DFT results

CHGNet 0.3.0 (machine-learned potential) run on BaPbTiSnO6 in P42/mmc, no. 131, -2.4% uniaxial strain along [001], other dimensions held finished: strain-induced change in total energy = 6.110 meV atom⁻¹, uniaxial stress (+ tensile, − compressive) = -6.356 GPa
PBE run on intermetallic FeIrMn2 in Fm-3m, no. 225, -0.5% uniaxial strain along [001] finished: magnetization M = 1.76 Bohr magnetons per atom
vdW-DF-cx run on Ge2Au2Te5 in P-3m1, no. 164, P-3m1 order with 0% unlike pairs (remark: doubtful: it includes the strain energy of another functional's geometry) finished: formation energy = -0.02 eV per atom
PBE run on Cs2Au2Br5Cl in Fmm2, no. 42, -3% biaxial strain in the (001) plane finished: strain-induced change in total energy = 5.435 meV atom⁻¹, avg. in-plane stress (+ = tension) = -0.832 GPa
r2SCAN run on CdAl2O4 (cadmium aluminum oxide) in I-4, no. 82, at 4 GPa finished: electron effective mass m* = 0.38 m_e
PBEsol+D3(BJ) run on chalcopyrite CuInTe2 finished: calculated energy gap = 0.19 eV; vs measured: band gap = 0.94 eV (chalcopyrite, single crystal, 1.1e+17 carriers per cm³, 300 K, p-type, as-grown with slight In excess, optical absorption)
PBE run on MgZnSnSiO6 in R3, no. 146 finished: ρ = 5.324 g/cm³, average nearest-neighbour interatomic distance = 1.894 Å, a-axis length = 5.093 Å, unit-cell parameter c = 13.85 Å, mean distance d_avg of the 6 nearest atoms from the Sn site = 2.091 Å
PBEsol run on Ba3Zr2S7 in I4/mmm finished: mean atomic volume = 26.0 Å³ per atom; vs measured: volume = 26.55 Å³/atom (295 K, diffraction)
SevenNet-0 (machine-learned potential) run on W2TaN3 (tungsten tantalum nitride) in P-6m2, no. 187 (remark: without LO-TO splitting) finished: highest optical phonon frequency at Γ = 658 cm-1
PBEsol run on Li4Cl3Br in C2/m, +3% biaxial strain in the (001) plane, other dimensions held finished: calculated energy gap = 5.22 eV
PBEsol run on YSc4InN6 in C2/m, +2.4% biaxial strain in the (001) plane finished: mean atomic volume = 12.4 Å³ per atom
PET-MAD-S 1.6 (machine-learned potential) run on Al2NP in R3m (remark: without LO-TO splitting) finished: highest optical phonon frequency at Γ = 676 cm-1
MACE-MPA-0 (machine-learned potential) run on CuFeC2O6 in R-3, no. 148 finished: mean atomic volume = 10.0 Å³ per atom
PBEsol run on TiNiSi in F-43m finished: hole effective mass (harmonic mean over directions) = 1.117 m_e
PBE run on zinc-blende TcN finished: mean atomic volume = 11.9 Å³ per atom
SevenNet-l3i5 (machine-learned potential) run on PdIr3Ge2Si2 in Pm, no. 6 finished: formation energy = -0.53 eV per atom
LDA run on intermetallic CoFe in R-3m, no. 166 (remark: doubtful: it includes the strain energy of another functional's geometry) finished: formation energy = 0.11 eV per atom
rev-vdW-DF2 run on orthorhombic GeS in Pnma finished: a-axis length = 10.57 Å, b = 3.685 Å, unit-cell parameter c = 4.278 Å, ρ = 4.175 g/cm³, average nearest-neighbour interatomic distance = 2.461 Å, shortest Ge–X distance (X in the first shell) = 2.461 Å; vs measured: a = 10.494, b = 3.642, c = 4.305 Å (orthorhombic layered, single crystal, 300 K, single-crystal XRD, on the paper's own axes), density = 4.24 g/cm³ (single crystal, 298 K)
HSEsol run on BiCl3 (bismuth chloride), nanosheet finished: calculated lowest direct band-gap energy E_dir = 4.313 eV
PBE run on RhCoPtAl3 in P4mm finished: calculated energy gap = 0.00 eV
PBE run on zinc-blende SiGe in F-43m finished: total-energy difference E − E_P21 = 6.54 meV atom⁻¹
LDA run on TiWO5 (titanium tungsten oxide) in I4mm, no. 107, at 1.5 GPa (remark: doubtful) finished: average nearest-neighbour interatomic distance = 1.835 Å
rev-vdW-DF2 run on GaB2N2P in Cm, no. 8, at 10 GPa finished: electron effective mass m* = 0.82 m_e
PBE run on rutile-type IrO2 finished: mean atomic volume = 10.9 Å³ per atom; vs measured: volume = 10.68 Å³/atom (diffraction)
r2SCAN run on ordered In0.5Ga0.5N in P3m1, no. 156, on the lattice of InScN2 finished: electron effective mass m* = 0.04 m_e
PBEsol run on Cs2CrCl4 (cesium chromium chloride) in I4/mmm, no. 139 finished: a-axis length = 5.029 Å, unit-cell parameter c = 16.45 Å, ρ = 3.668 g/cm³, average nearest-neighbour interatomic distance = 2.732 Å; vs measured: a = 5.215, c = 16.46 Å (tetragonal)
HSE06 run on ordered Ca0.5Sr0.5O2 in I422, no. 97, on the lattice of BaSrO4 finished: calculated lowest direct band-gap energy E_dir = 4.444 eV
MACE-MPA-0+D3(BJ) (machine-learned potential) run on CdSn2Zn3O6 (cadmium tin zinc oxide) in Pmm2, no. 25 finished: mean atomic volume = 15.9 Å³ per atom
PET-OMat-S (machine-learned potential) run on MgHg3S3Se in R3m, no. 160 finished: formation energy = -0.45 eV per atom
PBE+D3(BJ) run on AlNbN2Br2 in Pm, no. 6, -0.5% biaxial strain in the (100) plane finished: mean atomic volume = 17.1 Å³ per atom
vdW-DF-C09 run on CdMn3Te4 (cadmium manganese telluride) in P-3m1, no. 164, spins alternating (10-10) planes (remark: doubtful: it includes the strain energy of another functional's geometry) finished: energy difference ΔE with respect to the ferromagnetically initialised state = -74.97 meV per Mn atom
GFN1-xTB (tight binding) run on W2S3Se in Cm, at 4 GPa finished: mean atomic volume = 16.4 Å³ per atom